Simulation summary

* cubic Ni2ZrAl (space group Fm-3m, cubic): DFT (r2SCAN) volume per atom 14 Å3/atom
* LaAuO3 (space group Pbcm): MPB, on r2SCAN with the gap of HSE06 minimum pitch between two waveguides at 532 nm 645 nm
* rhombohedral Ni6Ir7 (space group R-3m, rhombohedral): DFT (r2SCAN) volume per atom 14 Å3/atom
* tetragonal SrFe2As2 (space group I4/mmm, tetragonal): DFT (r2SCAN) density 5.80 g/cm^3, decomposition energy (negative if stable) -72 meV per atom, cohesive energy 4.02 eV per atom, DOS at the Fermi level 0.08 per eV per atom; vs expt.: density = 6.098 g/cm³ (ThCr2Si2 type, single crystal, 250 K, single-crystal x-ray diffraction)
* tetragonal Ag2CdSiTe4 (space group I-42m, tetragonal): r2SCAN with spin-orbit coupling spin-orbit split-off energy ΔSO (r2SCAN) 0.619 eV, r2SCAN spin splitting at the valence band maximum 0.000 meV, linear spin-splitting coefficient at the valence band maximum (r2SCAN) 0.23 eV Å, Rashba character of the spin texture around the valence band maximum in r²SCAN 0.00 %, conduction-band-edge spin splitting calculated with r²SCAN 0.000 meV
* (0001)-oriented trigonal YIr2O6 surface (space group P-31m, trigonal): DFT (r2SCAN) (remark: may be polar) E_surf 1.1 J/m^2
* orthorhombic AgSbSe (space group Pnma, orthorhombic): DFT (r2SCAN) shear modulus 11 GPa, Young's modulus 30 GPa
* (100)-oriented orthorhombic CdBe2Se3 surface (space group Cmc2_1, orthorhombic): r2SCAN+rVV10 E_surf 0.6 J/m^2
* monoclinic Ca2Mn3O8 (space group C2/m, monoclinic), temperature: 300: r2SCAN+U r2SCAN+U BTE 4ph share of heat-carrying phonon scattering at T = 300 K 2.6 %, mean free path at which the normalized cumulative κph reaches 0.5 at 300 K in r²SCAN+U BTE calculations 65.4 nm
* La6Al11TaO28 (space group C2): DFT (r2SCAN) bulk modulus B0 143 GPa
* (110)-oriented orthorhombic Zr2Pd2Au surface (space group Cmcm, orthorhombic): DFT (r2SCAN) E_surf 1.7 J/m^2
* rhombohedral Al4C3 (space group R-3m, rhombohedral): PBE0 calculated band-gap energy 2.9 eV; vs expt.: band gap = 2.3 eV (single crystal, optical absorption)
* (110)-oriented orthorhombic Er3Tl surface (space group Pnma, orthorhombic): DFT (r2SCAN) E_surf 1.0 J/m^2
* Hf2PdSb3 (space group P-4m2): Ziman's formula (on r2SCAN's electron-phonon coupling, with PBEsol's spin-orbit correction) r2SCAN phonon-limited temperature coefficient of resistivity α at 300 K with any correction for spin-orbit coupling 0.346 % per K
* (10-12)-oriented hexagonal Nb2Mn3Al surface (space group P6_3/mmc, hexagonal): DFT (r2SCAN) WF 4.0 eV
* orthorhombic TiRhSi (space group Pnma, orthorhombic): DFT (r2SCAN) shear modulus 99 GPa, Young's modulus 255 GPa
* orthorhombic HfTi2C3 (space group Immm, orthorhombic): DFT (r2SCAN) net magnetic moment μ 0.0 μ_B/atom
* (111)-oriented orthorhombic PdInSn2 surface (space group Cmce, orthorhombic): r2SCAN+rVV10 E_surf 0.8 J/m^2
* hexagonal Ni3Zn4 (space group P6_3/m, hexagonal): DFT (r2SCAN) volume per atom 12 Å3/atom
* tetragonal ZrCu2Si2 (space group I4/mmm, tetragonal): DFT (r2SCAN) density 6.40 g/cm^3, decomposition energy (negative if stable) -15 meV per atom, cohesive energy 5.06 eV per atom, DOS at the Fermi level 0.20 per eV per atom
* Li7NbO6 (space group P1), (-111) surface: DFT (r2SCAN) E_surf 1.0 J/m^2
* half-Heusler NdNiBi: r2SCAN+rVV10 density 9.66 g/cm^3, decomposition energy (negative if stable) 64 meV per atom
* tetragonal PbBiO2Br (space group I4mm, tetragonal): DFT (r2SCAN) density 8.46 g/cm^3, decomposition energy (negative if stable) 14 meV per atom, cohesive energy 3.75 eV per atom
* tetragonal YScSi (space group I4/mmm, tetragonal): DFT (r2SCAN) ΔEf -0.7 eV per atom